{"compound": "intermetallic Ni2CuSn", "space_group": "P-6m2", "method": "DFT-PBEsol", "average volume per atom [A^3/atom]": 14.8, "experiment": "Ni2CuSn (Fm-3m): volume 13.05 Å³/atom (diffraction)"}
{"compound": "cobalt", "space_group": "Fm-3m", "method": "DFT-PBE", "a [Å]": 3.526, "theoretical density [g/cm³]": 8.929, "average nearest-neighbour interatomic distance [Å]": 2.493, "experiment": "a = 3.537 Å, density 8.8 g/cm³ (fcc, 298 K)"}
{"compound": "titania(B)", "system": "+2.4% strain applied along the [010] axis", "method": "GFN1-xTB (tight binding)", "calculated min. direct gap [eV]": 2.097, "experiment": "unstrained TiO2 (anatase, I41/amd): smallest direct gap 3.5 eV"}
{"compound": "AlBAs2", "space_group": "P3m1", "method": "DFT-PBEsol", "remark": "doubtful: it includes the strain energy of another functional's geometry", "formation energy [eV atom⁻¹]": 0.23}
{"compound": "B2 AuMg", "method": "DFT-PBE", "remark": "without LO-TO splitting", "top zone-centre optical mode [cm-1]": 189}
{"compound": "CdHg2Se3 (cadmium mercury selenide)", "space_group": "C222", "method": "MACE-MPA-0 (machine-learned potential)", "incompressibility [GPa]": 39}
{"compound": "copper indium selenophosphate", "system": "atomically thin sheet, uniaxially strained by +2% along a shortest lattice vector", "method": "DFT-PBEsol", "average nearest-neighbour interatomic distance [Å]": 2.300, "vertical height h between the lowest and highest atoms [Å]": 3.371, "shortest Se nearest-neighbour distance [Å]": 2.206, "maximum distance from Se to its first-shell neighbors [Å]": 2.213, "lateral strain ε_lat (in-plane) [%]": -0.708}
{"compound": "1T-HfSe2", "space_group": "P-3m1", "system": "+3% biaxial strain in the (0001) plane", "method": "CHGNet 0.3.0+D3(BJ) (machine-learned potential)", "average volume per atom [A^3/atom]": 24.8}
{"compound": "NbW2ReS8 (niobium tungsten rhenium sulfide)", "space_group": "Pmm2", "system": "biaxially strained by -2.4% in the (010) plane", "method": "TPSS", "density of electronic states g(E) within roughly 0.4 eV on either side of the Fermi level [states/eV per atom]": 0.372}
{"compound": "γ-molybdenum monocarbide", "space_group": "P-6m2", "system": "at a pressure of 3 GPa", "method": "DFT-PBE", "ΔV/V [%]": -0.848}
{"compound": "intermetallic NbRuCuAl", "space_group": "Pmmm", "method": "DFT-PBEsol", "density of electronic states g(E) within roughly 0.2 eV on either side of the Fermi level [states/eV per atom]": 0.512, "avg. Fermi velocity vF [10⁵ m/s]": 5.127}
{"compound": "B2PN", "space_group": "P-4m2", "method": "PBE+D3", "lowest zone-center optical phonon frequency (negative if imaginary) [cm-1]": 417.1}